Computed values

We ran PBEsol on CuAu-ordered AgInSe2 (P-4m2) and found that its lowest zone-center optical phonon frequency (negative if imaginary) is 33.40 cm-1.
We ran PBEsol on Sn$_{2}$Si$_{3}$C$_{4}$Ge (P3m1) and found that its density of states within about 0.2 eV of the Fermi energy is 0.160 states/eV per atom.
When ordered Si$_{0.1}$Ge$_{0.9}$ (R3m) is calculated with SevenNet-0 (machine-learned potential), the B$_{0}$ is 49 GPa.
We ran PBE on KRuHf$_{2}$O$_{6}$ (C2/m) and found that its density of states within about 0.2 eV of the Fermi energy is 0.398 states/eV per atom, its spin polarisation near the Fermi level is -99.42 % and its maximum site-projected spin moment is 0.592 μB.
We ran PBEsol on rutile TiO$_{2}$ (+1% uniaxial deformation along [001]) and found that its energy relative to the unstrained structure is 1.263 meV/atom and its uniaxial normal stress (compression negative) is 3.798 GPa.
When Ti$_{2}$InC (P6$_{3}$/mmc) (at p = 12 GPa) is calculated with r2SCAN (remark: without LO-TO splitting), the highest phonon wavenumber at q = 0 (without LO–TO splitting) is 682 cm-1.
We ran r2SCAN+rVV10 on PtNi$_{3}$Ge$_{2}$Si$_{2}$ (Amm2) and found that its density of states within about 0.2 eV of the Fermi energy is 0.274 states/eV per atom.
We ran MACE-MPA-0 (machine-learned potential) on RuNiAl$_{2}$ (P4/mmm) (+0.8% isotropic strain within the (001) plane) and found that its volume per atom is 13.0 Å3/atom.
As measured, unstrained Ag5PS4Cl2 (Amm2) has a band gap of 2.71 eV (powder, UV-vis-NIR diffuse reflectance). We ran r2SCAN on Ag$_{5}$PS$_{4}$Cl$_{2}$ (Amm2) (+3% axial strain along [001] at fixed cross-section) and found that its theoretical band gap is 1.78 eV.
We ran PW91 on LiPbLaHf3O9 (P3m1) (remark: doubtful: it includes the strain energy of another functional's geometry) and found that its enthalpy of formation is -2.99 eV per atom.
We ran LDA on ordered LiCl$_{0.5}$Br$_{0.5}$ (R$\bar{3}$m) and found that its volume per atom is 17.2 Å3/atom.
We ran optB88-vdW on Na$_{2}$SnCl$_{6}$ (Fm$\bar{3}$m) and found that its CBM effective mass is 0.39 m_0.
Experimentally, HfN (Fm-3m) has a shear modulus of 141 GPa (isotropic average), a Young's modulus of 530 GPa (fcc), a C11 of 679 GPa (rock salt) and a C12 of 119 GPa (rock salt). When rock-salt HfN (Fm-3m) is calculated with PBEsol, the density of states within about 0.2 eV of the Fermi energy is 0.300 states/eV per atom, the average band velocity magnitude at E$_{F}$ is 11.01 10⁵ m/s, the Voigt–Reuss–Hill shear modulus is 171.5 GPa, the VRH Young's modulus is 430.2 GPa, the elastic tensor component C$_{11}$ is 650.2 GPa and the elastic tensor component C$_{12}$ is 112.7 GPa.
Experiment gives PVO4 (Cmcm) a = 5.232, b = 7.774, c = 6.285 Å (X-ray diffraction, on the paper's own axes). We ran r2SCAN on CrVO4-type PVO4 (Cmcm) (spins ferromagnetic) and found that its a-axis length is 5.225 Å, its lattice parameter b is 7.790 Å, its lattice parameter c is 6.340 Å, its density is 3.755 g/cc and its mean NN distance is 1.599 Å.
When TaSi2 (I4/mmm) is calculated with r2SCAN (remark: without LO-TO splitting), the highest phonon wavenumber at q = 0 (without LO–TO splitting) is 349 cm-1.
We ran PBEsol on TaV$_{3}$C$_{4}$ (Pm$\bar{3}$m) and found that its density of states within about 0.2 eV of the Fermi energy is 0.534 states/eV per atom, its Voigt–Reuss–Hill shear modulus is 229.3 GPa, its VRH Young's modulus is 557.3 GPa, its elastic tensor component C$_{11}$ is 720.7 GPa, its elastic tensor component C$_{12}$ is 128.4 GPa and its elastic tensor component C$_{44}$ is 193.1 GPa.
When BaSr$_{2}$Ti$_{3}$O$_{9}$ (Cmmm) is calculated with PBE, the CBM effective mass is 0.57 m_0.
We ran PBE on Pb$_{2}$SbBr (P3m1) and found that its enthalpy of formation is -0.36 eV per atom.
Experiment gives LaFeO3 (perovskite, Pnma) a density of 6.631 g/cm³ (from unit-cell volume). When rhombohedral LaFeO$_{3}$ (magnetic ordering: ferromagnetic) is calculated with PBE, the a-axis length is 5.558 Å, the lattice parameter c is 13.32 Å, the density is 6.784 g/cc and the mean NN distance is 2.073 Å.
We ran PBEsol on MnFeTe$_{2}$ (P$\bar{3}$m1) and found that its density of states within about 0.2 eV of the Fermi energy is 0.581 states/eV per atom, its spin polarisation near the Fermi level is 7.12 % and its maximum site-projected spin moment is 3.415 μB.
We ran LDA on Y$_{2}$Li$_{2}$MgSn (P$\bar{6}$m2) and found that its density of states within about 0.2 eV of the Fermi energy is 0.939 states/eV per atom.
We ran PBEsol on W6Ag (Fmmm) (-0.8% biaxial strain in the (100) plane) and found that its a-axis length is 3.180 Å, its lattice parameter b is 4.401 Å, its lattice parameter c is 31.46 Å, its density is 18.27 g/cc, its mean NN distance is 2.709 Å and its shortest Ag–neighbor distance in the first coordination shell is 2.715 Å.
We ran PBE on Rh$_{3}$Cu (Pmmm) and found that its density of states within about 0.2 eV of the Fermi energy is 1.372 states/eV per atom and its average band velocity magnitude at E$_{F}$ is 2.689 10⁵ m/s.
When Na2HCl (R-3m) (+0.5% biaxial strain in the (10-10) plane) is calculated with HSE06@PBE, the theoretical smallest valence-to-conduction band gap at the same k-point is 5.093 eV.